- indium monoarsenide (InAs) (P6<sub>3</sub>mc), cell parameters taken from InSb: PET-OMat-S+D3(BJ) (machine-learned potential) lowest ω<sub>opt</sub>(Γ) (< 0 if imaginary) 48.13 1/cm
- rutile hafnium(IV) oxide (P4<sub>2</sub>/mnm): r2SCAN+rVV10 (remark: doubtful: it includes the strain energy of another functional's geometry) energy difference ΔE with respect to the fluorite structure -25.23 meV/atom
- WMo3Te8 (Pmm2), +1% uniaxial strain along [001]: rev-vdW-DF2 volume per atom 26 Å³ per atom
- Cs2AgInI6 (Fm-3m): PET-OMAD-S (machine-learned potential) volume per atom 40 Å³ per atom
- NaLiTa<sub>2</sub>O<sub>6</sub> (R32): HSE06@PBE calculated energy band gap 4.9 eV
- Pb<sub>3</sub>ZrTi<sub>2</sub>O<sub>9</sub> (Cmmm), under 7.5 GPa pressure: r²SCAN calculated lowest direct bandgap 2.453 eV
- GaAl<sub>2</sub>BN<sub>4</sub> (P3m1): HSE calculated lowest direct bandgap 4.641 eV
- cubic KSF, +3% (001) biaxial strain: B3LYP calculated lowest direct bandgap 9.349 eV [observed: unstrained K2SiF6 (Fm-3m): optical gap 9.6 eV (powder, 7.3 K, exciton peak in synchrotron VUV luminescence excitation spectrum)]
- Ta<sub>2</sub>VO<sub>6</sub> (P-42<sub>1</sub>m): GGA-PBE calculated energy band gap 0.0 eV
- 2H delafossite copper indium oxide, -3% (0001) biaxial strain: PBE+D3 strain energy 15.25 meV/atom, mean in-plane stress σ<sub>∥</sub> (positive = tensile) -5.827 GPa
- magnesium metagermanate (MgGeO<sub>3</sub>) (C2/m), +2% (001) biaxial strain: PBE0@PBE calculated energy band gap 5.2 eV [observed: unstrained MgGeO3 (Pbca): optical gap 5.68 eV (polycrystal, 295 K, diffuse reflectance)]
- B2 HfRu: GGA-PBE unit-cell parameter a 3.242 Å, ρ 13.62 g/cm3, average nearest-neighbor distance ⟨d<sub>NN</sub>⟩ 2.808 Å [observed: a = 3.225 Å (diffraction)]
- β-Bi<sub>2</sub>Pd, -2.4% (001) biaxial strain: LDA (remark: without LO-TO splitting) highest Γ-point phonon frequency 119 1/cm
- Mg2YCP (P4mm): r²SCAN volume per atom 18 Å³ per atom
- CaHoPd<sub>2</sub> (Fm-3m), +1.5% (001) biaxial strain: GGA-PBEsol (remark: not the ground state) volume per atom 21 Å³ per atom
- Co<sub>2</sub>PtNiSi<sub>4</sub> (Pm), -1% (010) biaxial strain: GFN1-xTB (tight binding) (remark: doubtful: it relaxed to a cell whose proportions differ from the given one's by over 8%) volume per atom 13 Å³ per atom